cubic Pb2ScNbO6 [Fm-3m, no. 225]
functional: HSE
theoretical smallest valence-to-conduction band separation at the same k-point: 3.65 eV
experiment: Pb2ScNbO6 (alloy, Pm-3m): band gap 3.2 eV (optical absorption edge)

Y3Si5 on Si, 1/3 B in plane 2, doped to 3 × 10²⁰ cm⁻³
functional: GGA-PBEsol
work of separation per unit area: 3.10 J m⁻²
depth of the Fermi energy within the bands of the slab itself: 0.00 eV

NbN/HfO2/SiO2 (t_HfO2 = 2.5 nm, t_SiO2 = 0.4 nm, O plane with 3 N)
functional: our DFT code (LDA)
Vth: 0.200 V
log10 of the gate leakage current density: -4.84 A/cm²
EWF: 4.40 eV
work of separation per unit area: 8.21 J m⁻²

hBN with C on B(-1,-1) B(0,0) B(1,0) N(-1,-1) N(1,-1) N(1,0)
functional: our DFT code (PBE)
zero-phonon line: 1.789 eV
Huang–Rhys vibronic coupling parameter S: 2.01
change in permanent dipole moment Δμ: 13.5 D
triplet energy relative to the ground state: 1.41 eV

GaN: GaN with 2 Mg, 1 O and 2 H added, and 2 Ga and 1 N removed, in charge state −1, structure 434a8d
functional: r²SCAN
net change in energy since the start: -3.01 eV

Na1 O3 Sb1 [Fd-3m, no. 227]
functional: r²SCAN
total magnetic moment per atom: 0.00 μB/atom

LaNbO2F4 [P63/m]
functional: r2SCAN+rVV10
mass per unit volume: 4.94 g/cm³
cohesive energy (E_coh): 6.31 eV atom⁻¹

As2 Ni2 Rb1 [I4/mmm, no. 139]
functional: r²SCAN
heat of formation: -0.44 eV atom⁻¹

F3 I1 Th1 [Pnma, no. 62]
functional: HSE
theoretical band gap: 3.72 eV

WC-type RuB, (11-21) surface plane
functional: learned potential, on a structure that it relaxed and DFT didn't
E_ads(N) (MLIP relaxation and energy): -0.43 eV
E_ads(O) (MLIP relaxation and energy): -0.54 eV
ΔE_ads(N*) − ΔE_ads(O*) (MLFF energies, MLFF-optimised structures): 0.11 eV

Cs1 Lu1 S2 [R-3m, no. 166]
functional: r2SCAN+rVV10
theoretical band gap: 2.33 eV

B6 S4 Si1 [P-3m1, no. 164]
functional: r²SCAN
mean atomic volume: 15.7 Å^3/atom

behierite (TaBO4)
functional: an optimally tuned hybrid (PBE-based, with a spin-orbit correction)
offset of the lowest direct gap above the band gap, calculated with the optimally tuned hybrid: 0.05 eV

InP with a thickness of 1.55 µm and a doping concentration of 1 × 10¹⁵ cm⁻³
functional: diode avalanche simulation with ionisation coefficients from HSE06-matched PBE bands and PBE phonons
V_(BR): 67.2 V

WS2 with a MoS2 content of 20% and tantalum doping of 10^20.55 cm⁻³, for a growth temperature of 1025 °C and an anion share of 0.7
functional: VASP (PBEsol)
remark: in holes, at the solubility limit
log10 of the maximum achievable doping in cm⁻³: 20.95

RbPbF3 [Pnma]
functional: r²SCAN
theoretical band gap: 3.83 eV

PoOI2 [P21/m]
functional: r2SCAN+rVV10
total magnetic moment per atom: 0.00 μB/atom

Dy1 Ni4 Sc1 [F-43m, no. 216], (100) surface plane
functional: PET-MAD, on a structure that it relaxed and DFT didn't
E_ads(N) (MLIP relaxation and energy): -1.67 eV

monoclinic CuF2
functional: r²SCAN
total magnetic moment per atom: 0.00 μB/atom

sulfur-bridged silicon dimer functionalized with HS– (left) and –OH (right)
functional: VASP (PBE, initial state)
O 1s XPS peak shift: -0.14 eV
Si 2p core-level shift of the left atom: 0.97 eV

ordered Rb0.5Na1.5LiSb [R-3m, no. 166]
functional: r2SCAN+rVV10
theoretical smallest valence-to-conduction band separation at the same k-point: 1.26 eV

Si: silicon with 3 O and 1 Si added, structure 1c6585
functional: our DFT code (PBEsol)
net change in energy since the start: -0.10 eV

F6 Ti1 Tl2 [P-3m1, no. 164]
functional: PBE0
theoretical band gap: 6.41 eV

F2 S1 Sr2 [P-3m1, no. 164], (01-12) surface plane
functional: r²SCAN
surface energy γ: 0.54 J m⁻²

Ge2 N3 Na1 [Cm, no. 8]
functional: HSE
theoretical smallest valence-to-conduction band separation at the same k-point: 3.75 eV

Hg [Fm-3m], (111) surface
functional: r2SCAN+rVV10
surface energy γ: 0.44 J m⁻²

As3 Cu3 La2 [P6_322, no. 182], (10-12) surface plane
functional: r²SCAN
surface energy γ: 0.80 J m⁻²

Al1 Cu1 S1 Se1 [Pmc2_1, no. 26], (010) surface plane
functional: r2SCAN+rVV10
semi-local DFT ionization potential (IP): 4.98 eV
CBM depth below vacuum (semi-local functional): 3.36 eV

Na3OBr antiperovskite
functional: evGW0
theoretical band gap: 4.77 eV

W2 Zr1 [Fd-3m, no. 227]
functional: r²SCAN
total magnetic moment per atom: 0.00 μB/atom

Ba1 Ga1 H1 Si1 [P3m1, no. 156]
functional: r²SCAN
theoretical band gap: 0.76 eV

Co4 I1 Pr2 Th1 [P-6m2, no. 187]
functional: GGA-PBEsol
weighted surface energy γ̄ (Wulff shape): 0.82 J m⁻²
percentage area of the main crystallographic form in the equilibrium habit: 55 %
particle flatness (Wulff model): 2.84
Wulff shape elongation: 1
sphericity of the Wulff shape: 0.78
formation energy of a 5 nm nanoparticle: -0.260 eV atom⁻¹